Ga1 In2 Sb3 (Cm, #8), Ga-site Sn, 1 out of 5 by SevenNet-0 (machine-learned potential) => substitution energy 0.34 eV
Al2B3N5 (C2), neutral N vacancy (site 1 of 3), 30-atom cell by DFT (PBEsol) => mean outward NN displacement Δr around the defect 0.048 Å, largest host-atom relaxation distance 0.415 Å
ordered WS0.5Se1.5 (P3m1, #156), neutral S vacancy defect, supercell size: 24 atoms by HSE06@PBE => computed widest DOS gap near the Fermi level EF 0.925 eV, computed ε(lowest unoccupied) − ε(highest occupied) 0.925 eV
Ni1 Sn1 (Pnma, #62) by DFT-LDA => computed electronic band gap 0.00 eV
rutile HfO2(100) surface, 7.3 Å thick by HSE06@PBE => computed Eg (direct) 5.768 eV; vs observed: bulk HfO2 (monoclinic, P21/c): smallest direct gap 5.61 eV (powder, 300 K, diffuse reflectance)
ZB GaAs by HSE06 hybrid DFT => computed electronic band gap 1.00 eV; vs observed: band gap 1.4 eV (zincblende)
Mn1 Na1 P1(100) surface (P4/nmm, #129), 11.1 Å thick by r2SCAN meta-GGA (remark: doubtful: it includes the strain energy of another functional's geometry) => surface energy σ 0.83 J m⁻²
Co4 Fe1(001) surface (Immm, #71), 18.9 Å thick by DFT (PBE) => surface energy σ 2.43 J m⁻²
HfMoCN (P3m1), (11-20) surface, 4.5 Å film by DFT (PBE) => surface energy σ 2.58 J m⁻²
Bi2Te2Se (R-3m), neutral Se-on-Bi antisite, 35-atom cell, from the pure elements by SevenNet-l3i5+D3(BJ) (machine-learned potential) => ΔEf 0.99 eV
Co1 Rh1 (P6_3/mmc, #194) by MACE-MPA-0 (machine-learned potential) => bulk modulus B 223 GPa
B1 C2 Sc2 (I4/mmm, #139), neutral N interstitial, 25-atom supercell at -0.75% equibiaxial strain parallel to (001), pure elements as reservoirs by PET-OMat-S (machine-learned potential) => ΔEf 0.01 eV
Te (P3_121, #152), substitutional As, 1 out of 27 by DFT (PBEsol) => computed ε(lowest unoccupied) − ε(highest occupied) 0.000 eV
Cd1 Hg1 Te3 Zn1(010) surface (Imm2, #44), 4.6 Å thick by HSE06@PBE => CBM depth below vacuum 3.42 eV
ordered K0.5Na0.5TaO3 (R3, #146) by BLYP => electron effective mass m* 3.28 mₑ
W2MoSi6 (Fmmm), (100) surface, 4.5 Å film by r2SCAN meta-GGA => surface energy σ 2.35 J m⁻²
Al1 Cu1(11-20) surface (P-6m2, #187), 8.3 Å thick by DFT (PBEsol) => work function 4.15 eV
C2 Na2 Pd1 (P-3m1, #164), C-site B, 1 out of 12 by DFT (PBE) (remark: doubtful) => computed widest DOS gap near the Fermi level EF 0.524 eV; vs observed: undoped C2 Na2 Pd1 (P-3m1): smallest direct gap 2.09 eV (powder, diffuse reflectance)
Hf1 N6 Nb1 Ti2 Zr2 (Pm, #6) by DFT (PBEsol) => DOS near EF (about ±0.4 eV) 0.411 states/eV per atom
As1 Cl1 Ta1 (R3m, #160), ultrathin sheet, number of layers: 3 by DFT (PBE) => DOS near EF (about ±0.2 eV) 0.514 states/eV per atom
Hg2GeO4 (Fddd), neutral O interstitial, 28-atom cell by PBE+D3(BJ) => computed widest DOS gap near the Fermi level EF 0.917 eV, computed ε(lowest unoccupied) − ε(highest occupied) 0.917 eV
Hf2 Mg1 O5 (Cmcm, #63) by DFT (PBE) => a 3.970 Å, lattice parameter b 10.35 Å, c-axis length 10.47 Å, ρ 7.126 g/cm3, average nearest-neighbour interatomic distance 2.023 Å, smallest interatomic separation 1.979 Å
fcc Cu by RPBE => DOS near EF (about ±0.4 eV) 0.333 states/eV per atom
4H-ZnS(11-20) surface, 5.7 Å thick by HSE06@PBE => CBM depth below vacuum 3.09 eV; vs observed: ZnS (cubic, F-43m): electron affinity 3.9 eV (298 K)